Within r2SCAN+rVV10, Cu substituting for Ir in Ti4IrAu in P4/mmm (1 in 4) is found to have an energy of substitution of 1.85 eV.
Within DFT-r2SCAN, the (100) facet of BaCuGa3 in I4mm (6.6 Å thick film) is found to have a mean nearest-neighbour distance of 2.688 Å, a film thickness (nucleus to nucleus) of 4.775 Å and a shortest interatomic distance d_min of 2.432 Å.
The (010) facet of Pt7Cu5 in C2/m (12.1 Å thick film) was studied in PET-OMat-S (machine-learned potential), where its surface energy γ equals 1.89 J m⁻².
Within DFT (LDA), the (11-20) facet of Ba4Rh2AuZn in P-6m2 (4.5 Å thick film) is found to have a calculated energy band gap of 0.00 eV.
The (100) facet of CaRhSb2 in P4/nmm (8.6 Å thick film) was studied in vdW-DF3-opt1 (remark: doubtful: it includes the strain energy of another functional's geometry), where its surface energy γ equals 0.78 J m⁻².
Within DFT-PBEsol, the (010) surface of SrPt2As2 in P21/c (6.7 Å film) is found to have a surface energy γ of 0.84 J m⁻².
Zr3S2Te4 in P3m1 was studied in DFT (LDA) (remark: doubtful), where its DOS near E_F (about ±0.4 eV) equals 0.334 states/eV per atom.
Within BEEF-vdW, the neutral Sb vacancy (V_Sb) in Ge2SbS3 in P-1 (36-atom supercell) is found to have a DOS near E_F (about ±0.4 eV) of 0.209 states/eV per atom.
SrMo3W3S8 in P1 was studied in DFT-PBEsol, where its E_f equals -0.90 eV atom⁻¹.
C on the P site (C_P) (next to 1 Al and 3 Ga) in Ga2Al2NP3 in P3m1 (8.33% C substitution) was studied in DFT-PBEsol, where its calculated electronic gap between occupied and empty levels equals 0.000 eV.
SiGeC2 in Cm was studied in HSEsol (remark: doubtful: it includes the strain energy of another functional's geometry), where its mixing energy relative to SiC and GeC in the P63mc structure equals 5.494 meV atom⁻¹.
Ba2IrO6 in Fm-3m was studied in DFT-r2SCAN, where its mean atomic volume equals 15.2 A^3/atom.
Within DFT-PBEsol, the (10-10) facet of PdRuF6 in R-3 (7.2 Å thick film) (remark: doubtful) is found to have a net magnetization of 0.21 μ_B/atom.
Ca2Zn3GaGe4 in P-4m2 was studied in DFT-r2SCAN, where its DOS near E_F (about ±0.4 eV) equals 0.197 states/eV per atom.
Within SCAN+rVV10, the (010) facet of CdSiN2 in Pna21 (16.7 Å thick film) (remark: doubtful: it includes the strain energy of another functional's geometry) is found to have a surface energy γ of 2.11 J m⁻².
Within GW (G0W0 from HSE06), scheelite-type CaMoO4 in I41/a is found to have a calculated largest energy gap near the Fermi level of 6.149 eV and a calculated electronic gap between occupied and empty levels of 6.149 eV. Experiment gives it a band gap of 4.5 eV (tetragonal scheelite, single crystal, optical absorption).